CuNa2PS4 in I-42m by SOGGA11 -> onset of strong absorption (10 per μm) 1.970 eV, reflectance at 589 nm 22.35 %, refractive index at 589 nm 2.605, extinction coefficient at 589 nm 0.650, refractive index at 193 nm 2.152, extinction coefficient at 193 nm 1.038
STeW in P2/m by r²SCAN -> calculated band gap 0.00 eV
C6Cl2N4S2 in P21/c, at 6 GPa by r2SCAN+D3(BJ)-ATM -> volume 12.6 Å³ per atom; vs measured: C6Cl2N4S2 (P21/c) at ambient pressure: volume 15.53 Å³/atom (293 K, diffraction)
Cu5Mg in P-62m by GGA-PBEsol -> formation energy -0.02 eV per atom
AlB2Fe2 MAB phase, spins parallel by r²SCAN -> density of states within about 0.4 eV of the Fermi level 0.199 states/eV per atom, spin polarisation near the Fermi level 25.39 %, largest spin moment on one atom 1.605 μB; vs measured: AlB2Fe2 (orthorhombic AlB2Fe2 type, Cmmm): ordered moment 1 μB (powder, for Fe, magnetometry)
nickeline (AsNi) in P63/mmc by r²SCAN -> lowest optical phonon at the zone centre (negative if imaginary) 118.2 cm⁻¹
PSbTi2 in P63/mmc, -1% uniaxial strain along [11-20] by MVS -> density of states within about 0.2 eV of the Fermi level 0.333 states/eV per atom
KNaZn3O4 in Cm, +0.75% biaxial strain in the (001) plane by GGA-PBEsol -> electron effective mass 0.25 electron masses
MoNi2Si2 in I4/mmm by SevenNet-l3i5 (machine-learned potential) -> formation energy -0.30 eV per atom
Mo2NbPtSe8 in P2/m by SOGGA (remark: doubtful: it includes the strain energy of another functional's geometry) -> formation energy -0.42 eV per atom
rock-salt NbC in Fm-3m, -1.6% biaxial strain in the (110) plane by WC -> calculated band gap 0.00 eV; vs measured: unstrained NbC (NaCl type, Fm-3m): band gap 0 eV (a metal, no gap)
Hg2Mg3Pd4 in P-3m1 by LAK (remark: doubtful: it includes the strain energy of another functional's geometry) -> formation energy -0.25 eV per atom
15R-SZn in R3m, +0.75% uniaxial strain along [0001] by GGA-PBEsol -> hole mass (harmonic mean over directions) 0.425 m_e, energy relative to the unstrained cell 0.351 meV/atom, uniaxial stress, positive in tension 0.941 GPa; vs measured: unstrained SZn (phase not stated): hole mass 0.59 m_e
HfN5NbZr3 in Imm2, +6.75% shear strain between [001] and [010] by PET-OMat-S (machine-learned potential) -> energy relative to the unstrained cell 14.49 meV/atom, shear stress 6.139 GPa
Co5Cr2Ta in Cmmm by PBEsol+SOC -> density of states within about 0.2 eV of the Fermi level 1.199 states/eV per atom
NiO4Sr2 in Fd-3m by r²SCAN -> formation energy -1.82 eV per atom